ordered Al0.5Ga1.5O3 in R3, #146, (0001) biaxial strain, ε = +1% | PBE+D3 | m_e* 0.25 mₑ
FeTe2 (iron ditelluride) in P-3m1, #164 | rev-vdW-DF2 (remark: not the ground state) | atomic volume 22.8 Å3/atom [measured: FeTe2 (Pnnm): volume 21.44 Å³/atom (diffraction)]
Mg2SSe in P-4m2 | PET-OMAD-S (machine-learned potential) | formation energy from the elements -1.31 eV per atom
zinc-blende Si0.5Sn0.5 | DFT (PBEsol) | atomic volume 27.0 Å3/atom
ordered Mg0.25Hg0.25Zn0.5Te in P-4m2, #115 | HSE06 hybrid DFT | computed electronic band gap 1.57 eV
HfWO5 in C2, #5, (100) biaxial strain, ε = +3.6% | DFT (PBEsol) (remark: doubtful: two programs disagree under PBEsol) | strain-induced change in total energy 23.62 meV/atom
ReMoO6 in P4/nmm, #129, (001) biaxial strain, ε = -3% | DFT (PBE) | atomic volume 13.7 Å3/atom
GaAlS3 in Cm, #8 | SevenNet-0+D3(BJ) (machine-learned potential) | atomic volume 18.8 Å3/atom
HfSi4CGe4 in R3m | DFT (PBEsol) | atomic volume 19.6 Å3/atom
MgPb4S3Se2 in Cm, #8, sheared by +3% between the [001] and [010] axes | mBJ | m_e* 0.28 mₑ
CsPbCl3 (cesium lead chloride) in I4/mcm, #140 | PET-MAD-S 1.6 (machine-learned potential) | atomic volume 35.6 Å3/atom [measured: CsPbCl3 (Pm-3m): volume 35.22 Å³/atom (diffraction)]
SrAg2As2 in P4/nmm, #129, lattice fixed to that of SrPt2As2 | MS2 (remark: doubtful) | density of states within about 0.2 eV of the Fermi energy 0.370 states/eV per atom
zinc-blende tantalum carbide | WC | atomic volume 13.8 Å3/atom [measured: TaC (Fm-3m): volume 11.04 Å³/atom (diffraction)]
ordered WS1.5Se0.5 in P3m1, #156, [11-20] axis strained uniaxially by +2% | GFN1-xTB (tight binding) | atomic volume 17.7 Å3/atom
ordered SnS1.5Se0.5 in Imm2, #44 | HSE06@PBE | computed electronic band gap 1.33 eV
ordered Hf0.5Zr0.5 in P-6m2, #187, (0001) biaxial strain, ε = -3% | r2SCAN meta-GGA | atomic volume 22.0 Å3/atom